| formula | symmetry | system | method | remark | average volume per atom [Å³/atom] | expt. |
|---|---|---|---|---|---|---|
| ZrMoPtSe$_6$ | R3, rhombohedral | - | rev-vdW-DF2 | - | 22.7 | - |
| TaMo$_3$N$_4$ | P2/m, monoclinic | uniaxially strained by +1.5% along [001] | PBE | - | 10.4 | - |
| LaCuTa$_2$O$_7$ | I$\bar{4}$m2, tetragonal | - | SevenNet-l3i5 (machine-learned potential) | - | 13.6 | - |
| TaW2MoS8 | Pmm2 | -1% uniaxial strain along [100] | rev-vdW-DF2 | - | 18.1 | - |
| GaBP$_2$ | R3m, rhombohedral | - | PBE | - | 16.1 | - |
| ordered Zr$_{0.75}$Ti$_{0.25}$O$_2$ | C222, orthorhombic | -1.5% equibiaxial strain in (100) | rigid-ion Morse (force field) | - | 13.4 | - |
| Sr2PbZrO6 | Fm-3m | - | PBE | - | 15.2 | - |
| ScGaO3 | R32 | - | SevenNet-l3i5 (machine-learned potential) | - | 11.0 | - |
| CoCuAl$_2$ | Cmme, orthorhombic | -1.5% equibiaxial strain in (001) | PBE | - | 12.2 | - |
| AlB2-type titanium diboride | - | under 8 GPa | PBEsol | - | 8.1 | TiB2 (P6/mmm) at ambient pressure: volume = 8.55 Å³/atom (diffraction) |
| Zr$_2$TiC$_3$ | P$\bar{3}$m1, trigonal | - | LDA | - | 11.5 | - |
| ZrSiC$_2$ | R3m, rhombohedral | uniaxially strained by +1.5% along [0001] | r2SCAN | - | 13.5 | - |
| BaIn2SiGe | I4mm | - | PBEsol | - | 25.3 | - |
| Ta$_4$Ru$_2$C$_3$N$_3$ | P$\bar{6}$2m, hexagonal | -3% equibiaxial strain in (10$\bar{1}$0) | PBE | - | 10.4 | - |
| ReMoO$_6$ | P4mm, tetragonal | - | SevenNet-l3i5 (machine-learned potential) | - | 14.0 | - |
| Mg$_2$ZnO$_3$ | P$\bar{3}$m1, trigonal | - | PBEsol | - | 11.1 | - |
| MgHf$_2$O$_5$ | Cmcm, orthorhombic | uniaxially strained by -1.6% along [010] | r2SCAN | - | 13.0 | - |
| Zn4S2SeTe | P3m1 | P3m1 order with 10% unlike pairs | PBEsol | - | 22.0 | - |
| Sn$_2$OF$_2$ | C2/m, monoclinic | -0.8% equibiaxial strain in (100) | rev-vdW-DF2 | doubtful: the cell may not be fully relaxed | 18.5 | unstrained Sn2OF2 (C2/m): volume = 18.87 Å³/atom (diffraction) |
| TaNiAl$_2$ | I4/mmm, tetragonal | - | PBEsol | - | 14.4 | - |
| AgBr | F-43m | - | RPBE+D3 | - | 31.8 | AgBr (Fm-3m): volume = 24.04 Å³/atom (diffraction) |
| cadmoselite (cadmium selenide) | - | - | PBEsol | - | 28.1 | volume = 28.05 Å³/atom (diffraction) |
| TlGaSeTe | P$\bar{6}$m2, hexagonal | -1.5% equibiaxial strain in (0001) | PBE+D3(BJ) | - | 29.6 | - |
| K$_2$SnSe$_3$ | P$\bar{1}$, triclinic | - | PBEsol | - | 32.9 | - |